Simulation summary

hexagonal TiB2 by SevenNet-l3i5 (machine-learned potential) -> atomic volume 8.6 Å3/atom; vs measured: volume 8.55 Å³/atom (diffraction)
Sc2AlGaO6 (space group Cm) by r²SCAN (remark: doubtful: it includes the strain energy of another functional's geometry) -> enthalpy of formation -3.29 eV atom⁻¹
trigonal Cd4SSe2Te (space group P3m1), +2% biaxial strain in the (0001) plane, other dimensions held by HSE -> theoretical direct band gap 0.674 eV
Pd (space group Fm-3m) by r²SCAN -> bulk modulus B_0 185 GPa; vs measured: bulk modulus 195 GPa (corrected for zero-point effects)
tetragonal scandium gallium nitride ScGaN2 (space group P4/mmm), -0.8% uniaxial strain along [110] by GGA-PBE -> atomic volume 10.7 Å3/atom
rhombohedral indium aluminum zinc oxide InAlZnO4 (space group R3m), +2% biaxial strain in the (0001) plane, other dimensions held by GGA-PBE -> mean distance to the closest neighbouring atom 1.989 Å, minimum first-shell coordination distance d_min of Al 1.899 Å, first-shell Al bond distance (max.) 1.940 Å
rhombohedral Ge9Si (space group R3m), +3% biaxial strain in the (10-10) plane, other dimensions held by PET-MAD-S 1.6 (machine-learned potential) -> elastic strain energy 18.43 meV/atom, mean in-plane stress σ_∥ (positive = tensile) 4.050 GPa
V2SiO2, two-dimensional crystal by GGA-PBEsol -> magnetic moment per atom 0.18 μB per atom
MgZn3Se4 (space group P3m1) by GGA-PBE -> enthalpy of formation -0.83 eV atom⁻¹
tetragonal strontium hafnium titanium oxide Sr2HfTiO6 (space group P4/mmm), +1% uniaxial strain along [110] by GGA-PBEsol -> a-axis lattice constant 5.677 Å, c lattice constant 4.025 Å, calculated density 6.371 g/cc, mean distance to the closest neighbouring atom 2.144 Å, minimum first-shell coordination distance d_min of Hf 2.013 Å, first-shell Hf bond distance (max.) 2.074 Å
orthorhombic Sn2NF (space group Pmn21), -3% uniaxial strain along [100] by rev-vdW-DF2 -> atomic volume 18.5 Å3/atom
tetragonal lead niobium titanium oxide Pb2NbTiO6 (space group I4mm) by DFT-LDA (remark: doubtful) -> electronic density of states near the Fermi level (within about 0.2 eV) 0.245 states/eV per atom
monoclinic lead vanadium tin oxide Pb5V4SnO15 (space group Cm) by PBE+U -> a-axis lattice constant 11.37 Å, lattice parameter b 5.443 Å, c lattice constant 11.97 Å, conventional unit cell angle β 94.00 deg
orthorhombic sodium tantalum niobium oxide Na3TaNb2O9 (space group Cmmm) by GGA-PBEsol -> calculated density 5.228 g/cc, mean distance to the closest neighbouring atom 2.129 Å, a-axis lattice constant 5.579 Å, lattice parameter b 16.74 Å, c lattice constant 3.945 Å, mean distance d_avg of the 12 nearest atoms from the Na site 2.789 Å
w-BN (space group P63mc), -1% biaxial strain in the (10-10) plane by GGA-PBEsol (remark: without LO-TO splitting) -> highest optical phonon frequency at Γ 1131 cm-1; vs measured: unstrained BN (hexagonal, AA' stacking, P63/mmc): highest zone-centre phonon 1366 cm⁻¹ (Raman spectroscopy)
Cs2SnGeI6 (space group P4/m) by MACE-MPA-0 (machine-learned potential) -> atomic volume 46.4 Å3/atom
rhombohedral GaBSb2 (space group R3m) by GGA-PBE -> atomic volume 24.2 Å3/atom
tetragonal GeSiO4 (space group I41/amd), on the lattice of HfSiO4 by r²SCAN -> theoretical E_g 0.53 eV
cubic perovskite BaRuO3 (space group Pm-3m) by DFT-LDA -> theoretical E_g 0.00 eV
monoclinic CuAlCl2Br2 (space group Cm), +2% uniaxial strain along [010] by PBE+D3(BJ) -> electron band mass 0.40 m₀
tetragonal lead titanium tin oxide Pb2TiSnO6 (space group P4/mmm) by r²SCAN -> theoretical direct band gap 2.202 eV
rhombohedral Ni3Cu intermetallic (space group R-3m) by BLYP -> electronic density of states near the Fermi level (within about 0.2 eV) 1.393 states/eV per atom, Fermi-surface average of v_F 2.458 10⁵ m/s, spin polarization near the Fermi level -72.79 %, highest spin magnetic moment among all atomic sites 0.626 Bohr magnetons
orthorhombic manganese tin oxide MnSnO4 (space group Cmmm) by RPBE -> highest spin magnetic moment among all atomic sites 2.727 Bohr magnetons
rock-salt ScP (space group Fm-3m) by rSCAN -> electronic density of states near the Fermi level (within about 0.2 eV) 0.105 states/eV per atom
NiAs-type MgTe (space group P63/mmc) by PBEsol+D3 -> atomic volume 25.8 Å3/atom; vs measured: MgTe (P63mc): volume 33.00 Å³/atom (diffraction)
AlB5As6 (space group Amm2) by r2SCAN+D3(BJ) -> electron band mass 0.17 m₀
tungsten molybdenum sulfide WMoS4, two-dimensional crystal, +2% uniaxial strain in its plane, at right angles to a shortest lattice vector, other dimensions held by GFN1-xTB (tight binding) -> theoretical E_g 1.48 eV
forsterite (Mg2SiO4) (space group Pnma), +1.6% uniaxial strain along [100], other dimensions held by SevenNet-0 (machine-learned potential) -> elastic strain energy 1.433 meV/atom, uniaxial stress (tension positive) 2.658 GPa
hexagonal chromium tungsten nitride CrWN2 (space group P63/mmc) by GGA-PBEsol (remark: doubtful) -> enthalpy of formation -0.59 eV atom⁻¹
tetragonal K2SnBrClI4 (space group I4mm) by r²SCAN -> atomic volume 39.2 Å3/atom
Hf2TiVN4 (space group P2/m), -2.4% biaxial strain in the (001) plane, other dimensions held by GGA-PBE -> electronic density of states near the Fermi level (within about 0.4 eV) 0.367 states/eV per atom, highest spin magnetic moment among all atomic sites 0.995 Bohr magnetons, elastic strain energy 23.84 meV/atom, mean in-plane stress σ_∥ (positive = tensile) -15.85 GPa
monoclinic Cr3Fe3GaBi intermetallic (space group Pm), -1.5% uniaxial strain along [100] by GGA-PBEsol (remark: doubtful) -> a-axis lattice constant 5.214 Å, lattice parameter b 4.202 Å, c lattice constant 5.379 Å, calculated density 9.629 g/cc, mean distance to the closest neighbouring atom 2.462 Å, minimum first-shell coordination distance d_min of Fe 2.331 Å